Computed values

- CaHfAg2Sn4 (space group P4/mmm): PET-OMat-S (machine-learned potential) cell volume per atom 23.2 Å^3/atom
- cubic perovskite PTO: MACE-MPA-0+D3(BJ) (machine-learned potential) cell volume per atom 12.3 Å^3/atom [experiment: PbTiO3 (P4mm): volume = 12.63 Å³/atom (diffraction)]
- YLu2F9 (space group P-3m1): DFT (PBEsol) (remark: doubtful) cell volume per atom 13.9 Å^3/atom
- rosiaite (lead metaantimonate): r2SCAN meta-GGA cell volume per atom 14.7 Å^3/atom [experiment: volume = 14.49 Å³/atom (diffraction)]
- silver antimony sulfide (space group R3m): vdW-DF cell volume per atom 29.0 Å^3/atom [experiment: AgSbS2 (C2/c): volume = 23.17 Å³/atom (diffraction)]
- Ba4HgSnS6 (space group P-3m1): PET-OMat-S (machine-learned potential) cell volume per atom 30.0 Å^3/atom
- TlInBi2 (space group P4/mmm): MACE-MPA-0 (machine-learned potential) cell volume per atom 31.1 Å^3/atom
- chalcopyrite-type zinc tin antimonide, uniaxially strained by -0.8% along [001]: PET-MAD-S 1.6 (machine-learned potential) cell volume per atom 31.3 Å^3/atom
- IGZO (space group Imma), starting from Imma polymorph 1: DFT (PBEsol) cell volume per atom 11.6 Å^3/atom
- SiGe (space group Pmna): MS2 cell volume per atom 21.4 Å^3/atom
- KScO2 (space group I41/amd): vdW-DF cell volume per atom 14.8 Å^3/atom
- K2TaNbO6 (space group P4mm), +1% isotropic strain within the (001) plane: SevenNet-l3i5 (machine-learned potential) cell volume per atom 13.5 Å^3/atom
- La3AgSiS7 (space group P63), -2.25% uniaxial strain along [0001]: PET-OMat-S (machine-learned potential) cell volume per atom 23.0 Å^3/atom [experiment: unstrained La3AgSiS7 (P63): volume = 22.67 Å³/atom (293 K, diffraction)]
- TiSe2 (space group P42/nmc), at 2 GPa: DFT (PBE) cell volume per atom 21.0 Å^3/atom [experiment: TiSe2 (P-3m1) at ambient pressure: volume = 21.60 Å³/atom (diffraction)]
- In2Ga2SeTe3 (space group Fmm2), +1.2% isotropic strain within the (001) plane: DFT (PBE) cell volume per atom 30.8 Å^3/atom
- VNbC2 (space group P-6m2): MACE-MPA-0 (machine-learned potential) cell volume per atom 10.5 Å^3/atom